* CdZnTe$_2$ in No. 156, under uniaxial strain of -1.5% in the [11$\bar{2}$0] direction: bond-order (force field) (remark: without LO-TO splitting) maximum zone-center phonon frequency (no LO-TO splitting) 227 cm⁻¹
* 2H-indium monoarsenide: DFT (PBEsol) (remark: without LO-TO splitting) maximum zone-center phonon frequency (no LO-TO splitting) 212 cm⁻¹; vs experimental value: InAs (P63mc): highest zone-centre phonon 217.2 cm⁻¹ (nanostructure, 78 K, Raman scattering)
* CoPt$_2$NiSi$_4$ in No. 6: MACE-MPA-0 (machine-learned potential) (remark: without LO-TO splitting) maximum zone-center phonon frequency (no LO-TO splitting) 391 cm⁻¹
* CaCd2Zn3O6 in P3m1: PET-OMat-S (machine-learned potential) (remark: without LO-TO splitting) maximum zone-center phonon frequency (no LO-TO splitting) 559 cm⁻¹
* CoAl$_2$ in No. 139: r2SCAN meta-GGA (remark: without LO-TO splitting) maximum zone-center phonon frequency (no LO-TO splitting) 475 cm⁻¹
* NiBr$_2$ (nickel dibromide) in No. 166, +2.4% (0001) biaxial strain: vdW-DF-C09 (remark: doubtful: differences from other cells or methods may come from unequal k-meshes, smearings or other settings; without LO-TO splitting) maximum zone-center phonon frequency (no LO-TO splitting) 196 cm⁻¹
* HfZrO$_4$ (hafnium zirconate) in No. 115, under uniaxial strain of +2% in the [110] direction: DFT (PBEsol) (remark: without LO-TO splitting) maximum zone-center phonon frequency (no LO-TO splitting) 647 cm⁻¹
* LuYTa$_2$O$_8$ in No. 5: DFT (PBEsol) (remark: without LO-TO splitting) maximum zone-center phonon frequency (no LO-TO splitting) 807 cm⁻¹
* TaNb$_3$As$_2$Sb$_2$ in No. 8: DFT (PBE) (remark: without LO-TO splitting) maximum zone-center phonon frequency (no LO-TO splitting) 261 cm⁻¹
* ZnSn$_3$O$_4$ in No. 99: MACE-MPA-0+D3(BJ) (machine-learned potential) (remark: without LO-TO splitting) maximum zone-center phonon frequency (no LO-TO splitting) 529 cm⁻¹
* Ni3Sb in P63/mmc: r2SCAN meta-GGA (remark: without LO-TO splitting) maximum zone-center phonon frequency (no LO-TO splitting) 260 cm⁻¹
* CoCu2Sn in Pmmn: PET-OMat-S (machine-learned potential) (remark: without LO-TO splitting) maximum zone-center phonon frequency (no LO-TO splitting) 234 cm⁻¹